K2ZnCl4 (KZC) in I4/mmm, no. 139, cell parameters taken from Rb2ZnCl4 by BEEF-vdW (remark: without LO-TO splitting) → top zone-centre optical mode 188 cm-1
In2Y6Ga3Si in I4mm, no. 107 by r2SCAN+SOC → near-Fermi-level density of states (DOS, window half-width ≈ 0.4 eV) 0.621 states/eV per atom
YZnSbS in R-3m by r2SCAN+D3(BJ) (remark: without LO-TO splitting) → top zone-centre optical mode 298 cm-1
VRuIrGa in F-43m, no. 216 by DFT-PBEsol → bulk modulus K 262 GPa
Hg4CdS5 in I-4m2, no. 119 by DFT-HSE06 (remark: doubtful: it includes the strain energy of another functional's geometry) → formation enthalpy -0.4 eV/atom
SrCo2Si2 in I4/mmm, no. 139, cell parameters taken from SrCo2Ge2 by DFT-HSE06 → near-Fermi-level density of states (DOS, window half-width ≈ 0.2 eV) 0.210 states/eV per atom
IrGa in P63/mmc by DFT-PBEsol → volume per atom 16 Å³ per atom [lab value: IrGa (Pm-3m): volume 13.55 Å³/atom (diffraction)]
RbCu2AgTeSe in Cm by DFT-HSE06 → calculated density 4.456 g/cm³, avg. NN distance r_NN 2.584 Å, lattice parameter along the a axis 10.09 Å, cell parameter along the b axis 5.517 Å, c-axis length 7.059 Å, β angle of the conventional unit cell 91.97 °
ZrV2Mo3 in P2/m by DFT (LDA) → near-Fermi-level density of states (DOS, window half-width ≈ 0.4 eV) 1.040 states/eV per atom
Pt4AgTiCu4 in Pmmm, no. 47, biaxial ε_∥ = -3%, (100) plane by DFT-r2SCAN → distance from platinum to the furthest atom in its first coordination sphere 2.951 Å, out-of-plane strain ε_⊥ for the (100) orientation 4.575 %
K2LiScBr6 in I4/m, no. 87 by DFT-PBEsol (remark: doubtful) → harmonic average of the effective mass of holes over crystal directions 1.588 mₑ
SrAuGa3 in I4mm, no. 107, cell parameters taken from SrNiGa3 by SCAN → near-Fermi-level density of states (DOS, window half-width ≈ 0.2 eV) 0.330 states/eV per atom
LuRhF6 in R-3 by N12 (remark: doubtful: it includes the strain energy of another functional's geometry) → formation enthalpy -2.8 eV/atom
Ge3HfO8 in Cmmm by DFT-HSE06 → calculated band gap 3.9 eV
InGaS3 in Cmc2_1, no. 36, (010) biaxial strain, ε_∥ = +1.5%, ε_⊥ = 0 by rVV10 → wavenumber of the lowest-lying optical phonon at the Brillouin zone centre (negative if imaginary) 38.45 cm-1
AlGaSe3 in Cc, no. 9 by DFT-PBEsol → harmonic average of the effective mass of holes over crystal directions 0.455 mₑ, Voigt–Reuss–Hill shear modulus 14.82 GPa, Young's modulus (Voigt–Reuss–Hill average) 37.24 GPa, maximum phonon frequency at Γ (simulation cell) 420.6 cm-1, enthalpy of mixing ΔH_mix from the I41md end members Ga2Se3 and Al2Se3 2.245 meV atom⁻¹, ν (Hill average) 0.256
CsRbK2ZnSb2 in R3m, no. 160 by DFT-PBEsol → elastic constant C13 6.87 GPa, elastic constant C33 29.37 GPa, elastic constant C44 1.51 GPa, ν (Hill average) 0.355, longitudinal wave speed c_L in a polycrystal 2.367 km/s, transverse elastic wave velocity in the polycrystal 1.123 km/s
AuCd5 in P-62m, no. 189 by PET-OMat-S (machine-learned potential) (remark: doubtful: it relaxed to a cell whose proportions differ from the given one's by over 8%) → formation enthalpy -0.1 eV/atom
Pt4AgTi3Cu2 in Pmmm, no. 47 by DFT-r2SCAN → near-Fermi-level density of states (DOS, window half-width ≈ 0.4 eV) 0.635 states/eV per atom, maximum phonon frequency at Γ (simulation cell) 264.6 cm-1
InPtPd2 in P4/mmm by DFT-r2SCAN → resistivity ρ at 300 K 12 μΩ-cm
BaB2ZrS3O3 in P1, no. 1 by DFT-r2SCAN → volume per atom 18 Å³ per atom
LaCu2Ga3 in P6/mmm by DFT-HSE06 → formation enthalpy -0.5 eV/atom
NbWMo4 in Cmmm, no. 65 by DFT-r2SCAN → lattice parameter along the a axis 4.492 Å, cell parameter along the b axis 9.538 Å, c-axis length 4.485 Å, calculated density 11.42 g/cm³, avg. NN distance r_NN 2.740 Å
BaTa2Se6 in P-31m, no. 162 by HSE12s (remark: without LO-TO splitting) → top zone-centre optical mode 237 cm-1
Sr2Ag2NiO2Se2 in I4/mmm by DFT-r2SCAN (remark: doubtful) → formation enthalpy -1.5 eV/atom
Zr3SSe5 in P3m1, no. 156 by PET-OMAD-S+D3(BJ) (machine-learned potential) → wavenumber of the lowest-lying optical phonon at the Brillouin zone centre (negative if imaginary) 32.58 cm-1
YZrSnC in P-3m1, no. 164 by r2SCAN+SOC → near-Fermi-level density of states (DOS, window half-width ≈ 0.2 eV) 0.375 states/eV per atom
Li2Ga2Se3Te in C2, no. 5 by DFT (LDA) → calculated band gap 1.8 eV
Nb3Si5As in C2 by HISS (remark: without LO-TO splitting) → top zone-centre optical mode 420 cm-1
CaMg3O4 in Cmmm, no. 65 by DFT (LDA) (remark: doubtful: it includes the strain energy of another functional's geometry) → formation enthalpy -3.0 eV/atom
SnGe2Si6C in Cm, no. 8 by GFN1-xTB (tight binding) → calculated band gap 0.3 eV
ScNbRh4 in F-43m, no. 216 by DFT-r2SCAN → calculated density 9.627 g/cm³, avg. NN distance r_NN 2.700 Å, lattice parameter along the a axis 7.238 Å, ⟨d_NN⟩ (Rh site, 6-fold coordination) 2.559 Å